Calculated properties

We ran GGA-PBE on monoclinic NbW2Ta (P2/m, monoclinic) (biaxial ε∥ = -0.8%, (001) plane) (remark: doubtful) and found that its strain energy Es is 2.073 meV/atom. We ran DFT-LDA on CeIr5 (P6/mmm) and found that its density of states N(E) averaged over approximately EF ± 0.2 eV is 1.272 states/eV per atom. We ran LAK on orthorhombic Mn2FePd3 (Cmmm, orthorhombic) ([100]–[001] shear strain: +3.6%) and found that its magnetic moment is 2.00 μ_B/atom. We ran PET-OMAD-S (machine-learned potential) on trigonal MgCu2N2 (P-3m1, trigonal) and found that its lowest zone-centre optic mode frequency (negative when imaginary) is 127.9 1/cm. We ran r²SCAN+rVV10 on MoReTe4 (P-6m2) and found that its density of states N(E) averaged over approximately EF ± 0.2 eV is 0.318 states/eV per atom, its spin polarisation of the electronic states near the Fermi level is 78.44 % and its max. atomic spin moment ms is 1.009 μB. When monoclinic NiWO4 (nickel tungstate) (P2/c, monoclinic) (under uniaxial strain of -3.6% in the [001] direction, other dimensions fixed) is calculated with HSE, the calculated bandgap is 3.26 eV. In the lab, unstrained NiWO4 (wolframite, P2/c) shows a band gap of 2.97 eV. We ran PBE+SOC on B2 RhAl (Pm-3m) and found that its V/N is 13.5 Å³/atom. We ran PBE+D3(BJ) on hexagonal W2MoReS8 (P-6m2, hexagonal) and found that its cell parameter a is 3.149 Å, its lattice constant c is 24.07 Å, its calculated density is 7.284 g/cm^3, its mean NN distance is 2.402 Å, its shortest center-to-vertex distance in the S coordination polyhedron is 2.395 Å and its distance from S to its farthest first-shell neighbor is 2.408 Å. We ran CHGNet 0.3.0+D3(BJ) (machine-learned potential) on rhombohedral Bi2Te3 (bismuth telluride) (R-3m, rhombohedral) (biaxial ε∥ = +0.5%, (0001) plane) and found that its V/N is 33.6 Å³/atom. Measurements on unstrained Bi2Te3 (R-3m) find a volume of 33.95 Å³/atom (diffraction). When half-Heusler CuMnSb is calculated with GGA-PBE (remark: not the ground state), the magnetic moment is 1.45 μ_B/atom. We ran GGA-PBEsol on TiCrC2 (R-3m) (-1.2% uniaxial strain along [0001]) and found that its V/N is 8.9 Å³/atom. When orthorhombic Au7Ag (Pmmm, orthorhombic) (ε_[001] = -0.75%, uniaxial) is calculated with GGA-PBE, the V/N is 17.8 Å³/atom. When trigonal MgGeN2 (magnesium germanium nitride) (P3m1, trigonal) is calculated with GW (G0W0 from PBE), the calculated bandgap is 1.30 eV. Experimentally, MgGeN2 (Pna21) has a band gap of 4.28 eV (film, optical transmittance). We ran HSE06@PBE on tetragonal GaAl2SbAs2 (I-4m2, tetragonal) (at p = 4 GPa) and found that its calculated minimum direct energy gap is 1.852 eV. We ran GGA-PBE on hexagonal Al3Ta3N8 (P-6, hexagonal) and found that its me* is 0.86 mₑ. When trigonal Pb2SeTe (P3m1, trigonal) is calculated with RPBE, the V/N is 43.3 Å³/atom. We ran GGA-PBE on hexagonal Cr6GaBi (P-6m2, hexagonal) and found that its calculated density is 8.790 g/cm^3, its mean NN distance is 2.485 Å, its cell parameter a is 5.508 Å, its lattice constant c is 4.248 Å and its Cr-site bond length averaged over the 12 nearest neighbours is 2.687 Å. We ran GGA-PBE on Mn3Sn (P63/mmc) (spins alternating (0001) planes) and found that its density of states N(E) averaged over approximately EF ± 0.2 eV is 0.632 states/eV per atom and its max. atomic spin moment ms is 1.842 μB. In the lab, Mn3Sn (P63/mmc) shows an ordered moment of 3 μB (for Mn, by neutron diffraction). We ran SevenNet-0 (machine-learned potential) on tetragonal Pb2HfSnO6 (I4mm, tetragonal) and found that its V/N is 14.3 Å³/atom. We ran GGA-PBEsol on rhombohedral YGaN2 (R-3m, rhombohedral) and found that its V/N is 11.8 Å³/atom. We ran PET-OMAD-S+D3(BJ) (machine-learned potential) on tetradymite-type Sb2SeTe2 (biaxial ε∥ = +1.6%, (0001) plane) (remark: without LO-TO splitting) and found that its highest phonon wavenumber at q = 0 (without LO–TO splitting) is 171 1/cm. Measurements on unstrained Sb2SeTe2 (rhombohedral tetradymite-type, R-3m) find a highest zone-centre phonon of 168 cm⁻¹ (300 K, polarised micro-Raman). We ran PBEsol+D3(BJ) on monoclinic In2B2PSbAs2 (C2, monoclinic) (remark: doubtful: the gap is so narrow that the bands may be crossed or inverted) and found that its calculated minimum direct energy gap is 0.148 eV. When a 2D sheet of SnS2 (tin disulfide) (lattice fixed to that of WS2) is calculated with DFT-LDA, the density of states N(E) averaged over approximately EF ± 0.2 eV is 0.550 states/eV per atom. When rhombohedral Ba2Au3Sb3O8 (R32, rhombohedral) is calculated with GGA-PBE, the V/N is 16.7 Å³/atom. When hcp niobium (P63/mmc, hexagonal) is calculated with GGA-PBEsol, the density of states N(E) averaged over approximately EF ± 0.2 eV is 1.318 states/eV per atom. We ran rSCAN on tetragonal Ta3Ru2 (P4/mmm, tetragonal) and found that its density of states N(E) averaged over approximately EF ± 0.2 eV is 0.941 states/eV per atom. We ran GGA-PBE on trigonal TiAl2 (P-3m1, trigonal) and found that its V/N is 16.7 Å³/atom. When TiAl2 (Cmmm) is measured, the volume is 16.09 Å³/atom (diffraction). We ran PET-OMAD-S (machine-learned potential) on HfTa3C4 (Pm-3m) (at 7.5 GPa) and found that its V/N is 10.9 Å³/atom. When Sr3PbTi2O9 (P4/mmm) is calculated with GGA-PBE (remark: doubtful), the calculated bandgap is 0.69 eV. We ran CHGNet 0.3.0 (machine-learned potential) on AgCrSe2 (R3m) (-0.5% biaxial strain in the (0001) plane) (remark: without LO-TO splitting) and found that its highest phonon wavenumber at q = 0 (without LO–TO splitting) is 191 1/cm. Experimentally, unstrained AgCrSe2 (R3m) has a highest zone-centre phonon of 263.7 cm⁻¹ (single crystal, in the basal plane, 14 K, infrared reflectivity). When hexagonal PbFCl (P63/mmc, hexagonal) (ε_[0001] = -1%, uniaxial) is calculated with GGA-PBEsol (remark: doubtful), the me* is 0.59 mₑ. When Cs2S (Fm-3m) is calculated with DFT-LDA, the εs is 6.9.